First-principles data

At the r2SCAN meta-GGA level, Hf₅Ga₃ (P6₃/mcm, no. 193) (-2.4% biaxial strain in the (0001) plane) shows a lattice constant a of 7.752 Å, a lattice constant c of 5.758 Å, a density of 12.21 g/cm³, a mean distance to the nearest neighbour of 2.701 Å, a shortest distance from Ga to its first shell of neighbours of 2.674 Å and a longest distance from Ga to its first shell of neighbours of 3.308 Å. Experiment gives unstrained Hf5Ga3 (P63/mcm) a = 7.96, c = 5.678 Å (powder X-ray diffraction). At the DFT (PBE) level, ordered Sn₀.₁₂₅Ge₀.₈₇₅ (I4̄2m, no. 121) shows a lattice constant a of 5.879 Å, a lattice constant c of 11.74 Å, a density of 5.132 g/cm³ and a mean distance to the nearest neighbour of 2.520 Å. At the DFT (PBEsol) level, Al3Ta3C4 (P-3m1) (at 5 GPa) shows a lattice constant a of 3.090 Å, a lattice constant c of 14.74 Å, a density of 9.149 g/cm³, a mean distance to the nearest neighbour of 2.087 Å and a mean distance from the Al site to its first shell of neighbours of 2.076 Å. At the rVV10 level, ZnO (zinc(II) oxide) (P4/mmm, no. 123) shows a lattice constant a of 2.860 Å, a lattice constant c of 3.516 Å, a density of 4.698 g/cm³, a mean distance to the nearest neighbour of 2.022 Å, a shortest distance from Zn to its first shell of neighbours of 2.022 Å and a longest distance from Zn to its first shell of neighbours of 2.022 Å. When ZnO (hexagonal (6mm), P63mc) is measured, the density is 5.68 g/cm³ (single crystal). At the r2SCAN meta-GGA level, Nb₂MoSi₆ (C222, no. 21) (-0.75% biaxial strain in the (001) plane) shows a lattice constant a of 4.680 Å, a lattice constant b of 8.192 Å, a lattice constant c of 6.556 Å, a density of 5.949 g/cm³, a mean distance to the nearest neighbour of 2.552 Å and a shortest distance from Nb to its first shell of neighbours of 2.590 Å. At the DFT (PBE) level, YScO₃ (yttrium scandate) (P2/m, no. 10) shows a lattice constant a of 5.802 Å, a lattice constant b of 3.587 Å, a lattice constant c of 6.067 Å, a density of 4.785 g/cm³, a mean distance to the nearest neighbour of 2.150 Å and a β of the conventional cell of 91.57 °. In the lab, YScO3 (perovskite, Pnma) shows a density of 4.931 g/cm³ (from unit-cell volume). According to DFT-LDA, Ag₃Cu₃Sn₂ (Pm, no. 6) (-0.75% uniaxial strain along [010]) has a lattice constant a of 4.962 Å, a lattice constant b of 4.433 Å, a lattice constant c of 5.651 Å, a density of 10.04 g/cm³, a mean distance to the nearest neighbour of 2.703 Å and a shortest distance from Sn to its first shell of neighbours of 2.696 Å. According to DFT (PBEsol), Ba₂TiSnO₆ (Fm3̄m, no. 225) has a lattice constant a of 8.103 Å, a density of 6.707 g/cm³, a mean distance to the nearest neighbour of 2.164 Å, a shortest distance from Ti to its first shell of neighbours of 1.977 Å and a longest distance from Ti to its first shell of neighbours of 1.977 Å. According to DFT (PBEsol), AsTe (Fm3̄m, no. 225) (+0.5% biaxial strain in the (111) plane) has a lattice constant a of 5.841 Å, a density of 6.753 g/cm³, a mean distance to the nearest neighbour of 2.920 Å, a shortest distance from As to its first shell of neighbours of 2.920 Å, a longest distance from As to its first shell of neighbours of 2.920 Å and a strain normal to the (111) plane of -0.790 %. According to DFT (PBE), ScCdInO₄ (Imma, no. 74) (-1.5% uniaxial strain along [100]) has a lattice constant a of 6.376 Å, a lattice constant b of 6.550 Å, a lattice constant c of 9.323 Å, a density of 5.735 g/cm³, a mean distance to the nearest neighbour of 2.164 Å and a shortest distance from In to its first shell of neighbours of 2.197 Å. According to PBE+U, GdMn6Sn6 (P6/mmm) has a lattice constant a of 5.460 Å and a lattice constant c of 9.004 Å. Experimentally, it has a = 5.535, c = 9.029 Å. At the DFT (PBEsol) level, SmBCO (SmBCO) shows a lattice constant a of 3.803 Å, a lattice constant b of 3.875 Å, a lattice constant c of 11.53 Å, a density of 7.110 g/cm³, a mean distance to the nearest neighbour of 2.073 Å and a shortest distance from Sm to its first shell of neighbours of 2.395 Å. As measured, it has a = 3.85, b = 3.906, c = 11.734 Å (diffraction, on the paper's own axes). At the DFT (PBE) level, W₂N (ditungsten nitride) (P3̄1m, no. 162) (-2% biaxial strain in the (0001) plane) shows a lattice constant a of 5.077 Å, a lattice constant c of 4.988 Å, a density of 17.08 g/cm³, a mean distance to the nearest neighbour of 2.080 Å, a shortest distance from W to its first shell of neighbours of 2.067 Å and a longest distance from W to its first shell of neighbours of 2.128 Å. As measured, unstrained W2N (cubic, Fm-3m) has a density of 17.7 g/cm³. At the DFT (PBE) level, GaAl₃B₂P₆ (Cm, no. 8) (-3% biaxial strain in the (100) plane) shows a lattice constant a of 13.91 Å, a lattice constant b of 3.505 Å, a lattice constant c of 8.502 Å, a density of 2.957 g/cm³, a mean distance to the nearest neighbour of 2.129 Å and a shortest distance from P to its first shell of neighbours of 1.970 Å. At the DFT-LDA level, CoNi₂Cu (Cmmm, no. 65) shows a lattice constant a of 4.897 Å, a lattice constant b of 6.888 Å, a lattice constant c of 2.430 Å, a density of 9.721 g/cm³ and a mean distance to the nearest neighbour of 2.430 Å. According to DFT (PBEsol), SiO₂ (silicon dioxide) (I4̄m2, no. 119) has a lattice constant a of 7.221 Å, a lattice constant c of 12.17 Å, a density of 1.572 g/cm³, a mean distance to the nearest neighbour of 1.622 Å and a shortest distance from Si to another atom of 1.616 Å. In experiments on SiO2 (hexagonal), the density is 2650 kg/m³ (298 K).